Computed values

Calculations on Eu4 O1 Sb2 [I4/mmm, #139] with r2SCAN+rVV10 yield a heat of formation of -1.84 eV/atom.
Calculations on N1 Sn3 Zr5 [P6_3/mcm, #193] with r2SCAN yield an elongation of the Wulff shape of 1, a flatness of the Wulff polyhedron of 1.05, an area fraction of the dominant facet family in the Wulff shape of 43.4 %, a weighted surface energy of the Wulff shape of 1.50 J m⁻², a formation energy of a 5-nanometer particle of -0.718 eV/atom and a sphericity (Wulff construction) of 0.96.
With r2SCAN, we obtain for the (105) surface of BaZnBi2 [I4/mmm] an E_vac − EF of 3.54 eV.
Calculations on zirconium pyrovanadate [Pa-3, #205] with r2SCAN+U yield a bulk modulus of 77 GPa. Experimentally, ZrV2O7 (Pa-3) has a bulk modulus of 17 GPa (high-pressure synchrotron X-ray powder diffraction).
Calculations on La3IrCd3 [R-3] with r2SCAN yield a rigidity modulus of 15 GPa and a Young's modulus of 42 GPa.
Calculations on a (20-1)-oriented Ag2 S3 Sn1 Te1 Zn1 surface [Cm, #8] with r2SCAN+rVV10 (remark: may be polar) yield a surface energy per unit area of 0.54 J m⁻².
Calculations on the (321) surface of Nb6IrGa [Pm-3] with r2SCAN yield a surface energy per unit area of 2.57 J m⁻².
Calculations on SrMgO2 [P4/mmm] with HSE06 yield a calculated E_gap of 3.40 eV.
Calculations on C1 Ta1 V3 [Pnma, #62] with r2SCAN yield a ρ of 9.47 g/cm³, a decomposition energy (negative if stable) of 41 meV/atom, an E_coh of 6.29 eV/atom and a DOS at the Fermi level of 0.55 per eV per atom.
Calculations on Ba1 La2 O5 Zn1 [I4/mcm, #140] with r2SCAN yield an ε_elec from r2SCAN of 4.45.
With r2SCAN, we obtain for Cu1 O8 W2 Y1 [P2/c, #13] a heat of formation of -2.46 eV/atom.
With r2SCAN, we obtain for C1 Te1 Y2 [R-3m, #166] a mean atomic volume of 22.4 A^3/atom.
With r2SCAN+rVV10, we obtain for Ag4 Al2 Zn3 [P-1, #2] a mean atomic volume of 15.5 A^3/atom.
With r2SCAN, we obtain for a (302)-oriented pyrite-type magnesium ditelluride surface a surface energy per unit area of 0.42 J m⁻².
With r2SCAN+D4, we obtain for As1 Hf2 Te2 [R-3m, #166] an elongation of the Wulff shape of 1, a flatness of the Wulff polyhedron of 5.01, an area fraction of the dominant facet family in the Wulff shape of 69 %, a weighted surface energy of the Wulff shape of 0.30 J m⁻², a formation energy of a 5-nanometer particle of -0.969 eV/atom and a sphericity (Wulff construction) of 0.61.
With r2SCAN+rVV10, we obtain for matlockite-type barium fluoride iodide a heat of formation of -3.24 eV/atom.
With r2SCAN, we obtain for O8 Ta2 Zn3 [C2/c, #15] a STH level depth of 1.96 eV and an EST(h⁺) of 0.628 eV.
With r2SCAN, we obtain for Hg1 Ni3 O6 [C2/m, #12] a heat of formation of -0.88 eV/atom.
With r2SCAN, we obtain for Bi4 La5 Te1 [Immm, #71] a ρ of 7.56 g/cm³, a decomposition energy (negative if stable) of 3 meV/atom, an E_coh of 4.54 eV/atom and a DOS at the Fermi level of 0.30 per eV per atom.
With vdW-DF3-opt2, we obtain for Ba4 Cu1 [Cmce, #64] a net magnetization of 0.00 μB/atom.
Calculations on Bi1 La3 O2 [I4/mmm, #139] with r2SCAN+rVV10 yield a surface energy γ of the lowest-energy face in its most stable termination of 0.55 J m⁻² and a Φ (lowest-energy face, lowest-energy termination) of 2.16 eV.
Calculations on B2 Be1 Ir5 Sc2 [P4/mbm, #127] with r2SCAN yield a rigidity modulus of 134 GPa and a Young's modulus of 341 GPa.
With HSE06, we obtain for Hf15 O32 Re1 [Cm, #8] a calculated E_gap of 2.68 eV.
With r2SCAN+U, we obtain for Bi1 Fe1 O6 Pb1 Ti1 [Imm2, #44] a calculated minimum direct band gap of 2.64 eV.